When YAl2 (Fd-3m) is measured, the density is 3.933 g/cm³ (X-ray density).
Task: estimate the r2SCAN result for YAl2 [P63/mmc].
Answer: mass density 3.91 g cm⁻³, decomposition energy ΔEd (compound minus competing phases) 16 meV atom⁻¹, atomisation energy per atom 4.33 eV/atom and DOS(EF) 0.60 per eV per atom

Q: What does r2SCAN give for Cs2OsO4F2 [Cmc21]?
A: The enthalpy of formation is -1.91 eV/atom.

Task: estimate the r²SCAN+rVV10 result for RbKTe2 [Pmc21].
Answer: volume per atom 36.7 Å^3/atom

Task: estimate the PBEsol result for NaZnSb [P4/nmm].
Answer: PBEsol (∂P/∂T)_V at 300 K 2.49 MPa/K and (∂T/∂P)_S at 300 K from PBEsol 13.6 K/GPa

Task: estimate the r²SCAN+rVV10 result for CrWHS4 [P3m1].
Answer: net magnetic moment μ 0.00 μ_B/atom

Task: estimate the PBEsol, harmonic result for Ba2LuSbS2 [I4/mmm].
Answer: minimum PBEsol ω_opt at Γ (< 0 if imaginary) 50 cm⁻¹, highest zone-centre vibrational frequency in PBEsol neglecting LO–TO splitting 186 cm⁻¹, lowest cell-doubling zone-boundary phonon frequency from PBEsol (imaginary frequencies given as negative) 25 cm⁻¹, largest imaginary phonon frequency from PBEsol (shown as negative, 0 if none) 0 cm⁻¹, maximum phonon frequency (PBEsol) 230 cm⁻¹ and centroid of the PBEsol phonon density of states 121 cm⁻¹

Task: estimate the r2SCAN result for TaReO6 [R3].
Answer: low-frequency dielectric constant 97.6

Q: What does r²SCAN+D4 give for ThH2I2 [P-3m1]?
A: The net magnetic moment μ is 0.00 μ_B/atom.

Task: estimate the r2SCAN result for LiTiAl2 [I4/mmm].
Answer: enthalpy of formation -0.14 eV/atom

In experiments on RbAuTe (Pmma), the volume is 36.20 Å³/atom (diffraction).
Q: What does r2SCAN give for RbAuTe [Pmma]?
A: The volume per atom is 37.1 Å^3/atom.

Q: What does HSE06+D3 give for HfSnTe4 [Cmc21]?
A: The computed smallest direct gap is 0.45 eV, the mass density is 7.71 g cm⁻³ and the decomposition energy ΔEd (compound minus competing phases) is 26 meV atom⁻¹.

Task: estimate the r2SCAN result for ScGaS2 [R-3m].
Answer: volume per atom 21.0 Å^3/atom

Q: What does r²SCAN, from the optical spectrum give for AgSn5Sb3P [R3m]?
A: The intraband plasma energy ħω_p is 4.50 eV.

Task: estimate the r²SCAN+rVV10 with independent particles and G0W0's gap, at 1064 nm result for NaNbTe2 [P63/mmc].
Answer: refractive-index anisotropy Δn at 1064 nm (when below the direct energy gap) 1.993 and index of refraction at λ = 1064 nm (if hν is below the direct bandgap) 4.62

Task: estimate the r2SCAN result for RbLiHfTe3 [Cmcm].
Answer: volume per atom 31.7 Å^3/atom

Q: What does r²SCAN+rVV10 give for TlPSe2S [Cmmm]?
A: The enthalpy of formation is -0.24 eV/atom.